Calculated properties

Nb2NiSe4S2 [C2/m] | r²SCAN+rVV10 | cell volume per atom: 21.0 Å3/atom
Hf2Ti3N4 [P-3m1] | DFT-r2SCAN | main component Vzz of the EFG tensor at Hf: -2.20 ×10²¹ V/m² | electric field gradient asymmetry η at the hafnium nucleus: 0.00 | Hf NQCC (absolute value): 179 MHz | highest-frequency Hf NQR line: 38.3 MHz
SrAl3 [P63/mmc] | DFT-r2SCAN | reflectance at 450 nm: 60 % | reflectance at 550 nm: 56 % | reflectance at 633 nm: 60 % | reflectance at 650 nm: 59 %
C25H32N2O7 [P1] | r²SCAN+rVV10 | E_f: -0.24 eV/atom
Y2FeZnC [P4/mmm] | DFT-r2SCAN | volume-specific absorption cross-section σ_abs/V of a small sphere in H₂O (400–700 nm): 15 μm²/μm³ | volume-specific absorption cross-section σ_abs/V of a small sphere in H₂O (700–1350 nm): 8.0 μm²/μm³
HgCd5Br12 [C2/m] | r²SCAN+rVV10 | convex hull distance ΔE_hull: 4 meV per atom | cohesive energy: 2.36 eV/atom | calculated density: 5.51 g/cm3 | formation enthalpy with spin-orbit coupling: -0.955 eV/atom
TiNbIn2 [P4/mmm] | DFT-r2SCAN | DOS(EF): 0.49 per eV per atom
Au3In2Sn2 [C2/m] | DFT-r2SCAN | shortest Au–Sn bond length: 2.74 Å | shortest Au–In bond length: 2.79 Å
RhRu2O6 [P321] | DFT-HSE06 | calculated bandgap: 0.68 eV
C22H20Ag2F6N4O6S2 [P-1] | r²SCAN+rVV10 | K0: 17 GPa
CuP15 [P-1] | r²SCAN+rVV10 | K0: 30 GPa
K2Cu2NpS4 [C2/m] | DFT-HSE06 | calculated smallest direct gap: 1.69 eV
TaOBrCl2 [C2/m] | r²SCAN+rVV10 | electron m* (∥ b): 0.83 mₑ | electron effective mass along a direction 3° from the reciprocal axis c*: 4.3 mₑ | electron mass 3° off the a-axis: 16 mₑ
ErCuS2 [Pnma] | DFT-r2SCAN | electron density-of-states effective mass: 2.0 mₑ | electron effective density of states (Nc) at room temperature: 6.8e+19 cm^-3 | energy difference between the first and second conduction bands: 0.00 eV | mh: 1.1 mₑ | hole density-of-states effective mass: 1.1 mₑ | VB effective density of states at room temperature: 3e+19 cm^-3
pyrite PtN2 | DFT-r2SCAN | me*: 0.60 mₑ
bandylite (Cu[B(OH)4]Cl) | r²SCAN+U | Cu 3d electron count per atom (filled states): 9.2 | occupied Cu 3d band center relative to the valence band maximum: -3.39 eV | H 1s electron count per atom (filled states): 0.4 | occupied H 1s band center relative to the valence band maximum: -6.69 eV | B 2p electron count per atom (filled states): 1.0 | occupied B 2p band center relative to the valence band maximum: -6.46 eV
MgZn2Cr3O8 [R-3m] | DFT-r2SCAN | mean local plus induced spin moment per Cr atom: 2.66 Bohr magnetons
AgVP2O7 [P2_1/c] | DFT-HSE06 | calculated smallest direct gap: 3.24 eV
Bi2Cu2ZrO4S2 [I4/mmm] | DFT-r2SCAN | Zr 4d electron count per atom (filled states): 1.6 | occupied Zr 4d band center relative to the valence band maximum: -5.59 eV | O 2p electron count per atom (filled states): 4.9 | occupied O 2p band center relative to the valence band maximum: -4.78 eV | S 3p electron count per atom (filled states): 4.9 | occupied S 3p band center relative to the valence band maximum: -3.84 eV
La3CoZn [C2/m] | DFT-r2SCAN | partial DOS of La 5d states at EF per eV and La atom: 0.71 | partial DOS of La 4f states at EF per eV and La atom: 0.089 | partial DOS of Co 3d states at EF per eV and Co atom: 0.36 | partial DOS of Zn 3d states at EF per eV and Zn atom: 0.010
Sr2CaSbO6 [P2_1/c] | DFT-r2SCAN | ωp: 0.62 eV | RMS Fermi velocity: 0.76 ×10⁵ m/s | interconnect figure of merit ρλ: 105 ×10⁻¹⁶ Ω m² | lowest plasma frequency ωp: 0.48 eV | Drude plasma energy (maximum over directions): 0.73 eV | electrical resistivity times electron mean free path (ρ·λ) for transport along the best axis: 79.7 ×10⁻¹⁶ Ω m²
CoAuF5 [C2/c] | r²SCAN+U | me*: 5.90 mₑ
K3Zr(SO4)F5·H2O [P2_1/c] | DFT-r2SCAN | cell volume per atom: 14.3 Å3/atom [experiment: volume = 14.51 Å³/atom (diffraction)]
Pm(BH4)3 [Fm-3c] | DFT-HSE06 (remark: 4f levels left out) | calculated smallest direct gap: 5.80 eV
AlSbTe3 [P21/m] | r²SCAN+rVV10 | Sb NQCC (absolute value): 65.0 MHz | highest-frequency Sb NQR line: 19.3 MHz
Hf2MnSi2 [C2/m] | DFT-r2SCAN | d ln M/d ln V: 2.43 | bulk modulus under hydrostatic loading: 138 GPa
BaSrCuSi3 [Fmmm] | DFT-r2SCAN | worst-axis ρ0λ: 138 ×10⁻¹⁶ Ω m²
Cs2DyNp3O12 [R-3m] | DFT-r2SCAN (remark: 4f levels left out) | total magnetization excluding 4f moments: 2 μB per formula unit | magnetization excluding 4f moments: 0.069 T | percent spin polarization at the Fermi level excluding 4f moments: 100
NiCu3 [P6_3/mmc] | DFT-r2SCAN | modulus of rigidity (G): 56.4 GPa | tensile modulus: 153 GPa | Poisson ratio (ν): 0.36 | calculated density: 9.28 g/cm3 | bulk modulus under hydrostatic loading: 179 GPa | universal elastic anisotropy index: 0.47
AgSe2Cl [P2_1/c] | r²SCAN+rVV10 | conduction-band mass along the layers: 1.1 mₑ | electron density-of-states effective mass: 0.95 mₑ | electron effective density of states (Nc) at room temperature: 2.3e+19 cm^-3 | energy difference between the first and second conduction bands: 0.03 eV | mh: 2.0 mₑ | hole mass mh along the layers: 1.8 mₑ
V3AuC [Pm-3m] | DFT-r2SCAN | volume-specific absorption cross-section σ_abs/V of a small sphere in H₂O (400–700 nm): 12 μm²/μm³ | volume-specific absorption cross-section σ_abs/V of a small sphere in H₂O (700–1350 nm): 3.5 μm²/μm³
Pd3Pb2As [Cmc2_1] | DFT-r2SCAN | electronic density of states N(EF) with SO coupling: 0.31 per eV per atom